In experiments on unstrained TiGe2 (Fddd), the band gap is 0 eV (metallic, no gap). Calculations on TiSi2-type titanium digermanide (-1% uniaxial strain parallel to [001]) with HSE yield a calculated band-gap energy of 0.00 eV.

With DD-r2SCANH, we obtain for monoclinic AuCsSe3 (space group C2/c) (sheared by +1.2% between the [001] and [010] axes) a calculated band-gap energy of 1.69 eV.

With HSE, we obtain for Cs2NaInBr3Cl3 (space group Fmm2) a calculated band-gap energy of 3.56 eV.

With r2SCAN+rVV10, we obtain for BSe (space group R-3m) a calculated band-gap energy of 2.04 eV.

Calculations on tetragonal CuV (space group P4/mmm) (constrained to the VPt lattice) with optB86b-vdW yield a calculated band-gap energy of 0.00 eV.

With HSE, we obtain for In2Al4P5As (space group P3m1) a calculated band-gap energy of 1.96 eV.

Measurements on unstrained BeO (P63mc) find a band gap of 10.6 eV. Calculations on BeO (space group P42/mnm) (+2% uniaxial strain along [110]) with MN15 yield a calculated band-gap energy of 10.54 eV.

With TASK, we obtain for SnGeSi2O8 (space group Cmmm) a calculated band-gap energy of 4.53 eV.

Calculations on monoclinic Bi3Pd2Fe2Zr4Sb (space group C2) with r2SCAN-L yield a calculated band-gap energy of 0.72 eV.

With HSE, we obtain for Pt2Ag2Zn (space group I4/mmm) a calculated band-gap energy of 0.00 eV.

Measurements on unstrained BaSi2 (Pnma) find a band gap of 1.24 eV (diffuse reflectance). Calculations on cubic barium silicide (BaSi2) (space group P4332) (+1% uniaxial strain parallel to [001]) with HSE yield a calculated band-gap energy of 0.35 eV.

Calculations on monoclinic W3NiB4 (space group Cm) with HSE yield a calculated band-gap energy of 0.00 eV.

Calculations on tetragonal ScSb2 (space group I4/mcm) with LDA yield a calculated band-gap energy of 0.00 eV.

Calculations on MgZn3Se2Te2 (space group P3m1) (-1.2% biaxial strain in the (0001) plane) with PBEsol0 yield a calculated band-gap energy of 2.20 eV.

With PBEsol+DMFT, we obtain for tetragonal Au2Ti (space group I4/mmm) (+1.6% uniaxial strain parallel to [100]) a calculated band-gap energy of 0.00 eV.

With evGW0@r2SCAN, we obtain for rhombohedral OsNaF6 (space group R-3) a calculated band-gap energy of 6.34 eV.